Calculated properties

Formula & Space group & Case & Functional & Remark & Result & experiment \\
\hline
chalcopyrite-type CuPN$_{2}$ & - & +1.2% biaxial strain in the (001) plane & HSE06 & - & theoretical minimum direct band gap 3.783 eV; median optical transition energy 10.06 eV; total energy per atom referenced to zero strain 2.070 meV atom⁻¹; mean biaxial stress (tension positive) 3.067 GPa & - \\
Cd4SeTeS2 & Amm2, No. 38 & biaxially strained by +0.8% in the (100) plane & PET-OMat-S+D3(BJ) (machine-learned potential) & - & total energy per atom referenced to zero strain 0.845 meV atom⁻¹; mean biaxial stress (tension positive) 0.600 GPa & - \\
VReSe$_{4}$ & Cm & at 4 GPa & HSE06+D3(BJ) & doubtful: differences from other cells or methods may come from unequal k-meshes, smearings or other settings & D(E) averaged from about 0.2 eV below to about 0.2 eV above E$_{F}$ 0.220 states/eV per atom & - \\
C$_{5}$H$_{3}$IN$_{2}$O$_{2}$ & P1 & at 4 GPa & r2SCAN+D3(BJ)-ATM+SOC & - & theoretical band gap 1.37 eV & - \\
Ca2GeSb2 & Cmc21 & - & r2SCAN & - & formation enthalpy -0.76 eV per atom & - \\
Cd2SnS2Te & I4/mmm & - & PET-MAD-S 1.6 (machine-learned potential) & - & lowest Γ-point phonon frequency excluding acoustic modes (imaginary reported as negative) -86.95 1/cm & - \\
ScZrP$_{2}$ & R$\bar{3}$m & +2.4% uniaxial strain along [0001] & SG4 & - & D(E) averaged from about 0.2 eV below to about 0.2 eV above E$_{F}$ 0.377 states/eV per atom; mean Fermi speed 6.299 10⁵ m/s; total energy per atom referenced to zero strain 4.084 meV atom⁻¹; σ (uniaxial, tension positive) 3.164 GPa & - \\
hafnium(IV) silicate & Cmmm & on the lattice of TiSiO4 & PBEsol & - & mean nearest-neighbour distance 1.786 Å; average Hf-site bond length (6 nearest neighbors) 1.989 Å & - \\
PbCd2SeTe2 & Cm & - & PBEsol & - & effective mass of electrons 0.33 m_e & - \\
Sr$_{5}$Co$_{2}$TaO$_{10}$ & P1 & - & PBE+U & - & largest atomic spin magnetic moment 2.540 μ_B & - \\
tetragonal lanthanum orthovanadate & I4$_{1}$/amd & -2% uniaxial strain along [100] & r2SCAN & - & atomic volume 15.0 Å³ per atom & unstrained LaVO4 (P21/c): volume 13.90 Å³/atom (293 K, diffraction) \\
W2S2SeTe & P3m1 & -2% biaxial strain in the (0001) plane & rev-vdW-DF2 & - & total energy per atom referenced to zero strain 12.77 meV atom⁻¹; mean biaxial stress (tension positive) -5.132 GPa & - \\
GaSCl & Amm2 & -0.75% biaxial strain in the (001) plane & HSE06+D3 & - & effective mass of electrons 0.33 m_e & - \\
Na$_{4}$CuBr$_{5}$ & R3m & - & HSE06 & - & atomic volume 32.5 Å³ per atom & - \\
In$_{3}$S & Imm2 & - & vdW-DF3-opt2 & - & D(E) averaged from about 0.2 eV below to about 0.2 eV above E$_{F}$ 0.251 states/eV per atom; mean Fermi speed 8.068 10⁵ m/s & - \\
Ni6In2Sn4BiSb & P1 & - & PBEsol+DMFT & - & maximum dynamically screened moment of a d shell in the paramagnetic state 0.047 μ_B; largest instantaneous d-shell moment m$_{inst}$ 0.964 μ_B; quasiparticle mass enhancement 1.183 & - \\
InAl$_{3}$AsSb$_{3}$ & P3m1 & - & PET-OMat-S (machine-learned potential) & - & lowest Γ-point phonon frequency excluding acoustic modes (imaginary reported as negative) 37.68 1/cm & - \\
NaLiCoS$_{2}$ & Cm & - & HSE06 & - & Hill shear modulus 25.10 GPa; isotropic Young's modulus in the Voigt–Reuss–Hill (VRH) scheme 62.95 GPa; largest atomic spin magnetic moment 2.576 μ_B; Poisson's ratio (Voigt–Reuss–Hill average) 0.254; polycrystalline longitudinal sound velocity 5.221 km/s; polycrystalline shear wave velocity 2.998 km/s & - \\
K$_{5}$PdAgO$_{2}$ & P4/mmm & - & HSE06 & - & formation enthalpy -0.67 eV per atom & - \\
Ag2VPO6 & C2/m & - & PET-MAD-S 1.6 (machine-learned potential) & - & atomic volume 12.3 Å³ per atom & volume 12.33 Å³/atom (diffraction) \\
Ta$_{2}$HfS$_{2}$Se$_{4}$ & P3m1 & at 3 GPa & r2SCAN+D3(BJ) & - & atomic volume 21.3 Å³ per atom & - \\
In$_{6}$GaAs$_{6}$Sb & R3m & +2.4% biaxial strain in the (0001) plane & PBEsol & - & total energy per atom referenced to zero strain 10.61 meV atom⁻¹; mean biaxial stress (tension positive) 2.432 GPa & - \\
NpAsS & P4/nmm & +1% biaxial strain in the (001) plane & PBEsol & - & net magnetic moment μ 1.20 Bohr magnetons per atom & - \\
MgCo$_{2}$Si & Fm$\bar{3}$m & - & LDA & - & formation enthalpy -0.41 eV per atom & - \\
Nb5WCo4 & P4/mmm & on the lattice of Nb5WMo4 & r2SCAN & - & D(E) averaged from about 0.2 eV below to about 0.2 eV above E$_{F}$ 0.510 states/eV per atom; spin polarization near the Fermi level 34.07 %; largest atomic spin magnetic moment 1.813 μ_B & - \\
C$_{6}$H$_{4}$ClNO$_{2}$ & P$\bar{1}$ & at 1.5 GPa & rVV10 & - & effective mass of electrons 1.30 m_e & - \\
tetradymite-type Sb$_{2}$SeTe$_{2}$ & R$\bar{3}$m & -2% biaxial strain in the (11-20) plane & PET-OMAD-S+D3(BJ) (machine-learned potential) & - & atomic volume 27.4 Å³ per atom & unstrained Sb2SeTe2 (R-3m): volume 30.32 Å³/atom (302 K, diffraction) \\
MgHgS2 & P3m1 & at 2 GPa & PBEsol & - & effective mass of electrons 0.12 m_e & - \\
C$_{14}$H$_{8}$AuBi$_{6}$O$_{2}$ & P$\bar{1}$ & at 3 GPa & rVV10 & - & crystallographic density D$_{x}$ 6.529 g/cm3; mean nearest-neighbour distance 1.486 Å; avg. 1NN shell distance (Bi site) 2.277 Å & - \\
MgCdCu$_{2}$Te$_{4}$ & I$\bar{4}$m2 & - & r2SCAN & - & atomic volume 24.0 Å³ per atom & - \\
CdSrSc$_{4}$O$_{8}$ & P$\bar{3}$1m & - & r2SCAN & - & formation enthalpy -2.97 eV per atom & - \\
Mg$_{3}$Al$_{2}$S$_{5}$Se & R3 & - & PBEsol & - & atomic volume 23.2 Å³ per atom & - \\